Simulation summary

Calculations on rhombohedral BaTiO3 (space group R3m) (-0.8% biaxial strain in the (10-10) plane) with CHGNet 0.3.0+D3(BJ) (machine-learned potential) (remark: without LO-TO splitting) yield a highest optical phonon frequency at Γ of 513 cm-1. In the lab, unstrained BaTiO3 (R3m) shows a highest zone-centre phonon of 522 cm⁻¹ (single crystal, Raman scattering).
With PBEsol, we obtain for cubic GaAs (-2% biaxial strain in the (001) plane) (remark: without LO-TO splitting) a highest optical phonon frequency at Γ of 273 cm-1. When unstrained GaAs (F-43m) is measured, the highest zone-centre phonon is 268.2 cm⁻¹ (far-infrared ellipsometry).
With SevenNet-0 (machine-learned potential), we obtain for ordered Sc0.5Ga0.5N (space group P4/mmm) (remark: without LO-TO splitting) a highest optical phonon frequency at Γ of 591 cm-1.
With vdW-DF2, we obtain for CuAu-type CuInSe2 (remark: without LO-TO splitting) a highest optical phonon frequency at Γ of 179 cm-1. Measurements on CuInSe2 (I-42d) find a highest zone-centre phonon of 212 cm⁻¹ (unpolarised far-infrared reflectivity).
With PBE+D3(BJ), we obtain for Ga4 S2 Se1 Te1 (space group P3m1) (remark: without LO-TO splitting) a highest optical phonon frequency at Γ of 321 cm-1.
With MACE-MPA-0 (machine-learned potential), we obtain for ordered Mg0.2Zn0.8O (space group I-4m2) (remark: without LO-TO splitting) a highest optical phonon frequency at Γ of 564 cm-1.
With PBE, we obtain for Al1 Ga1 Lu2 O6 (space group R3) (remark: without LO-TO splitting) a highest optical phonon frequency at Γ of 648 cm-1.
With rev-vdW-DF2, we obtain for O2 Sn1 Zn1 (space group P4mm) (at 6 GPa) (remark: without LO-TO splitting) a highest optical phonon frequency at Γ of 530 cm-1.